Simulation summary

Formula & Space group & Case & expt. & Functional & Remark & Result \\
\hline
Sb$_2$SSeI$_2$ & Pmn2$_1$ & +2.4% [010] uniaxial strain, lateral dimensions fixed & - & PBE+D4 & - & mean electron mass 0.31 m_e \\
B$_5$AlN$_6$ & R3 & - & - & GFN1-xTB (tight binding) & - & volume 6.8 Å³/atom \\
Al$_3$PAsSb & P3m1 & - & - & DFT (PBEsol) & - & calculated smallest direct gap 0.630 eV \\
TlPbI3 & Pm-3m & - & TlPbI3 (Cmcm): volume 40.81 Å³/atom (diffraction) & PET-OMAD-S (machine-learned potential) & - & volume 47.0 Å³/atom \\
bcc V & - & - & shear modulus 46.8 GPa (bcc), Young's modulus 131 GPa (bcc, average modulus), C11 227.9 GPa (single crystal, 293 K, ultrasonic), C12 119 GPa (bcc) & DFT (PBE) & - & density of states within about 0.2 eV of the Fermi level 1.786 states/eV per atom; mean Fermi velocity 3.898 10⁵ m/s; shear modulus (Hill average) 44.12 GPa; Young's modulus (Hill average) 122.8 GPa; elastic constant C11 279.9 GPa; elastic constant C12 145.0 GPa \\
Ga$_4$S$_3$Te$_3$ & Immm & at 4 gigapascals & - & r2SCAN meta-GGA & - & density of states within about 0.2 eV of the Fermi level 0.358 states/eV per atom \\
AuScO$_2$ & P6$_3$/mmc & biaxial ε$_∥$ = +3%, (0001) plane & - & DFT (PBEsol) & doubtful & mean distance to the nearest neighbour 2.053 Å; shortest distance from O to its first shell of neighbours 2.026 Å \\
Cd$_2$SnGeAs$_4$ & P1 & - & - & PET-OMat-S (machine-learned potential) & - & transverse speed of sound in a polycrystal 1.899 km/s; elastic Debye temperature 207.8 K \\
HfWO5 & Pmn21 & +2% biaxial strain in the (010) plane & - & HSE06@PBE & - & calculated band gap 2.41 eV \\
Co3Pt2Ni3 & P4mm & - & - & EAM (force field) & - & shear modulus (Hill average) 60.87 GPa; Young's modulus (Hill average) 165.8 GPa; elastic constant C11 243.4 GPa; elastic constant C12 179.7 GPa; elastic constant C13 179.4 GPa; elastic constant C33 242.3 GPa \\
WSe$_2$ & - & two-dimensional (2D) nanosheet & - & DFT (PBE) & - & ionization energy 5.10 eV \\
rhombohedral CsGeCl$_3$ & R3m & [1$\bar{1}$00] axis strained uniaxially by -0.75% & - & rSCAN & - & volume 31.6 Å³/atom \\
Ti$_2$TaWCo$_8$ & R3m & biaxial ε$_∥$ = +2%, (0001) plane & - & EAM (force field) & - & energy relative to the unstrained cell 9.535 meV/atom; mean in-plane stress, positive in tension 5.630 GPa \\
MgTiO$_3$ & R3m & - & MgTiO3 (R-3): volume 10.25 Å³/atom (diffraction) & MACE-MPA-0 (machine-learned potential) & - & volume 12.1 Å³/atom \\
CoSi & P6$_3$/mmc & - & - & revPBE & - & volume 15.1 Å³/atom \\
HfPtS2Te2 & - & sheet, +1.5% uniaxial strain along a shortest lattice vector & - & DFT (PBE) & - & energy relative to the unstrained cell 1.622 meV/atom; uniaxial stress, positive in tension 0.843 N/m \\
Hf3Zr2N5 & R-3m & +2% uniaxial strain along [1-100] & - & DFT-LDA & - & density of states within about 0.2 eV of the Fermi level 0.322 states/eV per atom \\
Hf$_2$WMoSi$_8$ & Cmm2 & - & - & SCAN & - & volume 14.5 Å³/atom \\
rock-salt PbSe & Fm-3m & - & volume 28.71 Å³/atom (diffraction) & PET-OMat-S (machine-learned potential) & - & volume 30.0 Å³/atom \\
LiMnAs & P4/nmm & +1% biaxial strain in the (001) plane & - & DFT (PBE) & - & net moment 0.00 μB/atom \\
CdZn$_5$O$_6$ & P3m1 & - & - & PBE0@PBE & - & calculated band gap 2.46 eV \\
Ga3NP2 & P3m1 & - & - & DFT (PBEsol) & doubtful & elastic constant C44 49.70 GPa; Poisson's ratio (Hill average) 0.275; Vickers hardness (empirical estimate) 7.917 GPa; longitudinal speed of sound in a polycrystal 6.046 km/s; transverse speed of sound in a polycrystal 3.370 km/s; elastic Debye temperature 433.7 K \\
Ni$_2$OS & R$\bar{3}$m & - & - & PET-OMat-S (machine-learned potential) & without LO-TO splitting & top optical phonon 398 cm-1 \\
GaS & - & two-dimensional (2D) nanosheet & - & DFT (PBE) & - & mean in-plane Young's modulus of the sheet 76.52 N/m \\